Calculated properties

With DFT (PBEsol), we obtain for NaNbS3 in #161 a formation energy of -0.9 eV per atom.

With PBE+U, we obtain for CdMnO4Ti in #74 a formation energy of -2.5 eV per atom.

Calculations on CaCd2 in #139 with MS2 yield a formation energy of -0.2 eV per atom.

With PW91, we obtain for Cr2MoN4W in #156 (remark: doubtful: it includes the strain energy of another functional's geometry) a formation energy of -0.6 eV per atom.

With MACE-MPA-0 (machine-learned potential), we obtain for BCuO2 in #122 a formation energy of -1.5 eV per atom.

With PBE+U, we obtain for LiNi2SbO4 in P4/nmm a formation energy of -1.5 eV per atom.

Calculations on C5Hf8 in #166 with AM05 (remark: doubtful: it includes the strain energy of another functional's geometry) yield a formation energy of -0.8 eV per atom.

Calculations on Ga7AlN6Sb2 in Pm with DFT (PBEsol) yield a formation energy of -0.2 eV per atom.

Calculations on CoSiTi2 in #216 with DFT (r2SCAN) (remark: doubtful: it includes the strain energy of another functional's geometry) yield a formation energy of -0.4 eV per atom.

With DFT (PBEsol), we obtain for KSe2V in #15 a formation energy of -0.9 eV per atom.

With DFT (PBE), we obtain for Si4TaTi2V in #25 a formation energy of -0.4 eV per atom.

Calculations on NiSi (nickel monosilicide) in #123 with PET-OMat-S (machine-learned potential) yield a formation energy of -0.3 eV per atom. Experimentally, NiSi (Pnma) has a formation enthalpy of -86.3 kJ/mol.

With DFT (PBEsol), we obtain for O6Si2Sn in #21 a formation energy of -2.3 eV per atom.

Calculations on Al2BrN in #187 with rVV10 yield a formation energy of -0.6 eV per atom.

Calculations on Ni2CuSn in Fm-3m with optB88-vdW yield a formation energy of -0.1 eV per atom.

Calculations on a sheet of GaTe (gallium telluride) with DFT (PBEsol) yield a formation energy of -0.3 eV per atom.